With r2SCAN, we obtain for PtSnO4 (P2/m) a modulus of rigidity (G) of 92 GPa and an E-modulus of 241 GPa.
Calculations on 2H-VS2 (orbitals: S V) with r2SCAN+rVV10 yield a S p-orbital character of the CBM in the freestanding monolayer of 14 %, a V s-projected share of the lowest unoccupied states of the isolated monolayer of 2 % and a proportion of vanadium d states at the conduction-band edge of an isolated monolayer of 76 %.
With r2SCAN+rVV10, we obtain for BaZn(SeO3)2 (P2_1/c) an E_form of -1.67 eV atom⁻¹.
With r2SCAN, we obtain for ScSbS3 (P2_1/m) a B_0 of 25 GPa.
With r2SCAN, we obtain for the Hf4CuSi4(11-2) surface (C2/m) a WF of 4.41 eV.
Calculations on K2Ba8O8(O2) (P1) with r2SCAN+rVV10 yield a V/N of 21.1 Å3/atom.
With r2SCAN, we obtain for the (321) surface of AcAu2Cd4 (I4/mmm) a surface energy γ of 0.63 J m-2.
Calculations on Ni7Si16As (Fm-3m) with r2SCAN yield a density ρ of 4.72 g/cm³, an energy relative to competing phases of 160 meV per atom, a cohesive energy of the solid of 4.75 eV atom⁻¹ and a D(E_F) of 0.29 per eV per atom.
With r2SCAN+rVV10, we obtain for Sc2GeTe4 (C2/m) a net magnetization of 0.00 Bohr magnetons per atom.
With r2SCAN, we obtain for Zr6As2O (C2/m) a density ρ of 7.11 g/cm³, an energy relative to competing phases of 38 meV per atom, a cohesive energy of the solid of 6.07 eV atom⁻¹ and a D(E_F) of 0.54 per eV per atom.
With r2SCAN, we obtain for Fe2GeO5 (P-1) a V/N of 11.0 Å3/atom.
With HSE06, we obtain for CaZn15V16O48 (P1) an E_form of -2.19 eV atom⁻¹.
Calculations on ε-Hf3N2 with PBEsol yield a modulus of rigidity (G) of 142 GPa and an E-modulus of 351 GPa.
With r2SCAN, we obtain for CsTlO2 (P63/mmc) a density ρ of 8.40 g/cm³ and a cohesive energy of the solid of 3.17 eV atom⁻¹.
With r2SCAN+U, we obtain for BaV4O8 (C2/m) a density ρ of 4.11 g/cm³ and an energy relative to competing phases of 93 meV per atom.
Calculations on Cs3ZnBr5 (I4/mcm) with r2SCAN+rVV10 yield a density ρ of 4.23 g/cm³, an energy relative to competing phases of -2 meV per atom and a cohesive energy of the solid of 3.04 eV atom⁻¹.
Calculations on MnFe14Co (Cmmm) with r2SCAN yield a largest site-resolved magnetic moment of 3.37 Bohr magnetons, a spontaneous magnetization of 2.62 T, a spin polarization ratio at the Fermi energy (absolute value) of 58 % and an energy of the lowest non-ferromagnetic order relative to the ferromagnetic state of 10 meV per magnetic atom.
With r2SCAN, we obtain for MgAg12Zn6 (R-3) a B_0 of 101 GPa.
With r2SCAN+rVV10, we obtain for K2AuAsS4 (P21/m) an E_form of -0.75 eV atom⁻¹.
With RPBE, we obtain for the TiO(10-11) surface (P-62m) an E_ad of H using RPBE of -0.76 eV.
Calculations on CaBi2O4 (C2/m) with r2SCAN+rVV10 yield an E_form of -1.89 eV atom⁻¹.
With r2SCAN, we obtain for the AgMgGaSe3(001) surface (P2_1) a surface energy γ of 0.33 J m-2.
Calculations on the Mg3CdSe4(110) surface (Pmn2_1) with r2SCAN+rVV10 yield a surface energy γ of 0.56 J m-2.
Calculations on Sr6CdHf(BO3)6 (R-3) with r2SCAN yield a modulus of rigidity (G) of 42 GPa and an E-modulus of 108 GPa.
With r2SCAN, we obtain for YGe3 (Pm-3m) a net magnetization of 0.00 Bohr magnetons per atom.
With r2SCAN, we obtain for Ba24NiZr5O36 (P-3) an E_form of -2.97 eV atom⁻¹.
With r2SCAN+rVV10, we obtain for the (100) surface of RuGa15Bi8P8 (C2) a surface energy γ of 0.77 J m-2.
With HSE06 with spin-orbit coupling where it matters, at 300 K, we obtain for PrTiSbO6 (P312) (remark: without spin-orbit coupling) a HSE06 electron DOS mass of 1.08 m₀.
With r2SCAN, we obtain for the Be interstitial in Ti4GeSi3 (P2_1/m) a binding energy of a single interstitial Be atom of -1.92 eV, a relaxation volume of one Be interstitial of 8.0 Å^3 and a change in total magnetization of the cell upon insertion of one Be atom of 0.00 Bohr magnetons.
With HSE06, we obtain for MgO2 (Pa-3) a calculated band-gap energy of 6.33 eV. Experiment gives MgO2 (Pa-3) an optical gap of 4.41 eV (nanostructure, UV-Vis absorption).
Calculations on the Ba2ZnO3(10-1) surface (C2/c) with the study of adsorption in HSE06+D4 (starting from r2SCAN's structures) yield a F adsorption energy (HSE06+D4) of 0.338 eV.
With r2SCAN+rVV10, we obtain for CaHg2 (P6/mmm) a net magnetization of 0.00 Bohr magnetons per atom.